Computed values

| compound | space group | system | method | result | expt. |
|---|---|---|---|---|---|
| Li5SrMgBi3 | R3m, no. 160 | temperature: 600, bands: hse06, carriers: electrons, doping: 19 | phonons at Γ and the response to a field (r²SCAN+rVV10) | ε_static as supplied to AMSET 20.9; effective POP energy 24 meV | - |
| aragonite calcium carbonate | Pnma, no. 62 | (011) facet | DFT-r2SCAN | surface energy 0.56 J/m² | CaCO3 (R-3c): surface energy 0.23 J/m² (single crystal, 298 K) |
| ordered Li3Sn0.5Ge0.5 | P4/mmm, no. 123 | - | DFT-PBEsol | net spin moment 0.00 μB per atom | - |
| zinc-blende aluminium phosphide | F-43m, no. 216 | - | full matrix elements in PBEsol, on HSE06's bands | μn computed using full matrix elements 600 cm²/Vs | - |
| Sb2Te3 (antimony tritelluride) | P63mc, no. 186 | temperature: 600, bands: hse06, carriers: holes, doping: 19 | phonons at Γ and the response to a field (r²SCAN+rVV10) | ε_static as supplied to AMSET 119.3; effective POP energy 18 meV | - |
| CdSnTe2 | P3m1, no. 156 | - | MPB, on r²SCAN+rVV10 with the gap of HSE06 | minimum pitch between two waveguides at 1550 nm 888 nm | - |
| LaPd2PtB | P4mm, no. 99 | - | phonons alone in r²SCAN, at 300 K | electron mean free path λ at room temperature (r2SCAN) 22.3 nm | - |
| HfGeO4 (hafnium germanate) | I41/a, no. 88 | - | r²SCAN+rVV10 | atomic volume 10.3 Å³/atom | volume 10.34 Å³/atom (diffraction) |
| Fe3Ge2O8 | Cmce, no. 64 | - | r²SCAN+U | net spin moment 0.00 μB per atom | - |
| NiCu2Al6 | I4/mmm, no. 139 | (102) facet, non-spin-polarized | DFT-r2SCAN | surface energy 1.55 J/m² | - |
| MnRuSn | P4/nmm, no. 129 | - | DFT-r2SCAN | G 35 GPa; modulus of elasticity in tension 94 GPa | - |
| AgGaSi2P4 | I-4, no. 82 | - | DFT-r2SCAN | calculated density 3.81 g/cm³; energy relative to competing phases -6 meV atom⁻¹; crystal binding energy relative to isolated atoms 3.83 eV/atom | - |
| MgBe2O3 | Cmc21, no. 36 | - | DFT-r2SCAN | atomic volume 8.2 Å³/atom | - |
| ZnAl3As3S | Pmn21 | gap: own, wavelength: 589, thickness: 500 | r²SCAN with independent particles and HSEsol's gap, at 589 nm | sub-direct-gap refractive index n(589 nm) 3.00; optical birefringence at λ = 589 nm (provided ħω is below the direct bandgap) 0.035 | - |
| Cu2CmBS4 | P3121, no. 152 | - | DFT-r2SCAN | maximum local magnetic moment 6.75 μB; saturation magnetisation μ_0M_s 0.00 T; min(E_non-FM) − EFM -2 meV per magnetic atom | - |
| Mg2Ni3O8 | R-3m, no. 166 | temperature: 300 | Boltzmann equation in PET-MAD, on a structure that the potential relaxed and DFT didn't | relative coherence contribution to the lattice thermal conductivity at room temperature (BTE, machine-learned potential) 1.17 %; four-phonon scattering rate normalized to the total rate for heat-carrying phonons at room temperature (BTE with MLP force constants) 2.5 %; phonon mean free path at 50% cumulative lattice thermal conductivity at room temperature (BTE, machine-learning potential) 89.9 nm; lattice contribution to the a-axis thermal conductivity at room temperature (MLFF + BTE) 38.94 W/m·K; κph,b (300 K, MLIP + BTE) 38.94 W/m·K; c-axis lattice thermal conductivity at room temperature from the Boltzmann transport equation with a machine-learned potential 11.62 W/m·K | - |
| SiC3 | P42/nmc, no. 137 | - | DFT-r2SCAN | atomic volume 14.2 Å³/atom | - |
| Sc4Zr5 | R-3m, no. 166 | (10-17) facet | DFT-r2SCAN | surface energy 1.53 J/m² | - |
| Ag2In2Mo9Se11 | C2/c, no. 15 | - | DFT-HSE06 | theoretical Eg (direct) 1.36 eV; calculated density 6.90 g/cm³; energy relative to competing phases 2 meV atom⁻¹ | - |
| Al4GeO8 | C2/m, no. 12 | - | DFT-HSE06 | theoretical Eg (direct) 6.01 eV; bandgap calculated with spin–orbit coupling (SOC) 5.95 eV | - |
| In2SnTe | I-42d | - | r²SCAN+rVV10 | calculated density 5.51 g/cm³; crystal binding energy relative to isolated atoms 3.02 eV/atom | - |
| Ta4Co4AlGe3 | P-43m, no. 215 | - | DFT-r2SCAN | net spin moment 0.00 μB per atom | - |
| ZnBeS2 | R3m, no. 160 | - | DFT-HSE06 | HSE06 BTE lattice thermal conductivity κL in the best-conducting direction at room temperature 27.92 W/m·K | - |
| Cu4Au5Al | P4/m | - | DFT-r2SCAN | G 27 GPa; modulus of elasticity in tension 76 GPa | - |